Calculated properties

According to r2SCAN, the (11-20) surface of CuPt-ordered GaAlAs2 in R3m has a surface energy of 0.79 J/m2.
According to r2SCAN, the AsCoMn (101) surface in Pnma has a work function of 4.17 eV.
At the r2SCAN level, AlCo$_4$Mn$_3$ in I4/mmm shows a shear modulus of 126 GPa and a Young's modulus of 313 GPa.
At the r2SCAN level, the SbTi$_5$ (20-1) surface in C2/m shows a surface energy of 1.63 J/m2.
At the r2SCAN level, cobalt sulfarsenide (CoAsS) in Pmn2$_1$ shows a calculated band gap of 0.09 eV. In experiments on CoAsS (cobaltite, Pca21), the band gap is 0.75 eV (298 K).
According to PBEsol, V3CP in Cmcm has a shear modulus of 127 GPa and a Young's modulus of 325 GPa.
According to r2SCAN+U, Gd$_2$Ni$_2$O$_5$ in P4/mmm has a volume of 11.5 Å³/atom.
According to r2SCAN, anti-Ruddlesden-Popper Ca$_4$OSb$_2$ in I4/mmm has a volume of 25.5 Å³/atom. Experimentally, it has a volume of 25.53 Å³/atom (diffraction).
According to r2SCAN, Y3Fe2Si3 in Cmcm has a largest atomic moment of 2.36 μB, a magnetisation of 0.00 T, a size of the spin polarisation at Fermi level of 0.00 % and a lead of parallel spins over the best other order of -53 meV per magnetic atom.
According to r2SCAN, CaGeO$_5$Zr in P-1 has a formation energy of -2.98 eV/atom.
According to r2SCAN, InPtTi$_6$ in Fm-3m has a bulk modulus of 131 GPa.
According to r2SCAN+rVV10, RhIr5 in P4/mmm has a bulk modulus of 375 GPa.
According to r2SCAN+rVV10, gudmundite (FeSSb) has a bulk modulus of 134 GPa.
At the PBEsol+DMFT at 600 K with U = 9.4 eV, paramagnetic level, iron orthosilicate (Fe$_2$SiO$_4$) in Pnma (u: 9.4, double counting: following, bands: pbesol, kelvin: 600) shows a paramagnet's gap by DMFT of 3.82 eV, a paramagnet's largest lasting local moment along one axis by DMFT of 3.90 μB and a largest instantaneous local moment along one axis by DMFT of 3.91 μB.
At the r2SCAN level, HfSbTe in P4/nmm shows a volume of 25.1 Å³/atom.
At the r2SCAN level, O$_6$SbSr$_2$Tl in R-3 shows a net magnetic moment of 0.00 μB/atom.
At the r2SCAN level, the H$_8$Mg$_3$Rb$_2$ (31-1) surface in C2/m shows a surface energy of 0.24 J/m2.
According to AFQMC on cohesion (with the RPA's size correction), Rb2KAsF6 in No. 225 has a cohesive energy by AFQMC of 3.707 eV per atom and a share of the cohesive energy that comes from correlation of 39 %.
According to PBEsol+DMFT at 600 K with a fixed double counting, paramagnetic, Mo2FeB2 in P4/mbm has a paramagnet's gap by DMFT of 0.0 eV, a largest instantaneous local moment along one axis by DMFT of 2.22 μB and a paramagnet's largest lasting local moment along one axis by DMFT of 1.64 μB.
According to r2SCAN+U, MgZnNiMnTi4O12 in P1 has a largest atomic moment of 4.11 μB, a magnetisation of 0.00 T and a lead of parallel spins over the best other order of -2 meV per magnetic atom.
At the the RPA on formation and cohesion (on r2SCAN's orbitals) level, spinel zinc gallate in Fd-3m shows a cohesive energy by the RPA of 4.42 eV per atom and a formation energy by the RPA of -2.08 eV per atom.
At the r2SCAN level, BeLiP in P4/nmm shows a formation energy of -0.67 eV/atom.
According to derived from our DFT code (r2SCAN) and from the RPA on formation and cohesion (on r2SCAN's orbitals), NTi$_2$Zr in Cmmm has a disagreement between the RPA's formation energy and the functional's of 0.097 eV per atom.
According to r2SCAN+rVV10, the As$_2$LaNi (112) surface in P4/nmm (spin-restricted) has a surface energy of 1.09 J/m2.
According to derived from VASP (r2SCAN) and from the RPA on formation and cohesion (on r2SCAN's orbitals), Al$_2$YZn$_{10}$ in Fmmm has a disagreement between the RPA's formation energy and the functional's of 0.021 eV per atom.
According to r2SCAN+rVV10, alpha-zinc metaphosphate has a shear modulus of 49 GPa and a Young's modulus of 124 GPa.
According to r2SCAN, the Co$_5$MgTi$_4$ (001) surface in P4/mmm has a work function of 3.26 eV.
According to r2SCAN+rVV10, NaZn2GaSe4 in I-42m has a shear modulus of 17 GPa and a Young's modulus of 46 GPa.
According to r2SCAN, Ge in Fm-3m (no spin) has a calculated band gap of 0.00 eV.
At the r2SCAN+U level, Bi$_2$NiO$_6$ in P4$_2$/mnm shows a net magnetic moment of 0.00 μB/atom.
At the r2SCAN level, LiCu2O2 in Pnma shows a shear modulus of 48 GPa and a Young's modulus of 124 GPa.
At the r2SCAN level, a (11-20) slab of cesium hexafluorobromate (CsBrF$_6$) in R-3 shows a surface energy of 0.09 J/m2.